Task: estimate the DFT-LDA result for tetragonal PtK2I6 [P4/mnc, #128].
Answer: volume 33.1 Å3/atom
Experiment gives it a volume of 37.90 Å³/atom (diffraction).

Q: What does DFT (PBEsol) give for 2H-SiC [P6_3mc, #186] (input structure: wurtzite (B4))?
A: The volume is 10.3 Å3/atom.
Experimentally, it has a volume of 10.34 Å³/atom (diffraction).

Task: estimate the DFT-LDA result for cubic Kr [Fm-3m, #225] (under 8 GPa).
Answer: volume 26.5 Å3/atom

Q: What does DFT (PBEsol) give for NaLiNb2Se4 [P-3m1]?
A: The volume is 18.8 Å3/atom.

Task: estimate the r2SCAN meta-GGA result for triclinic Sb2SnTeSe4 [P1, #1].
Answer: volume 36.7 Å3/atom

Q: What does rVV10 give for monoclinic C14H4S12 [P2_1, #4] (uniaxial strain ε = -2.4% along [100]) (remark: doubtful: the cell isn't fully relaxed)?
A: The volume is 15.5 Å3/atom.
In the lab, unstrained C14H4S12 (P21) shows a volume of 16.21 Å³/atom (210 K, diffraction).

Q: What does DFT (PBEsol) give for tetragonal ScNa2H5 [P4/mmm, #123]?
A: The volume is 15.7 Å3/atom.

Q: What does MACE-MPA-0 (machine-learned potential) give for Na2MnSnSe4 [I-4] (remark: doubtful: it relaxed to a cell whose proportions differ from the given one's by over 8%)?
A: The volume is 30.0 Å3/atom.

Task: estimate the r2SCAN meta-GGA result for tetragonal NbHf2ScO8 [I-4m2, #119].
Answer: volume 12.8 Å3/atom

Task: estimate the PET-OMat-S (machine-learned potential) result for orthorhombic PtFe6Mn [Pmm2, #25].
Answer: volume 12.2 Å3/atom

Task: estimate the r2SCAN meta-GGA result for monoclinic AgLa2As2O [C2/m, #12] (uniaxial strain ε = +0.8% along [001]).
Answer: volume 22.5 Å3/atom

Task: estimate the MACE-MPA-0 (machine-learned potential) result for tetragonal NiTaTi2 [P4/mmm, #123] (remark: doubtful: it relaxed to a cell whose proportions differ from the given one's by over 8%).
Answer: volume 15.5 Å3/atom

Q: What does DFT (PBEsol) give for tetragonal ZrHfSi2As2 [P4mm, #99]?
A: The volume is 17.5 Å3/atom.

Task: estimate the PET-MAD-S 1.6 (machine-learned potential) result for Ba3V2O8 [R-3m] (+0.5% uniaxial strain along [1-100]).
Answer: volume 15.9 Å3/atom
In the lab, unstrained Ba3V2O8 (R-3m) shows a volume of 15.88 Å³/atom (diffraction).

Q: What does r2SCAN meta-GGA give for BeHgGe2P4 [Ama2]?
A: The volume is 19.8 Å3/atom.

Task: estimate the EAM (force field) result for rhombohedral Cu3AgCo [R3m, #160] ((0001) in-plane biaxial strain of -1%).
Answer: volume 12.9 Å3/atom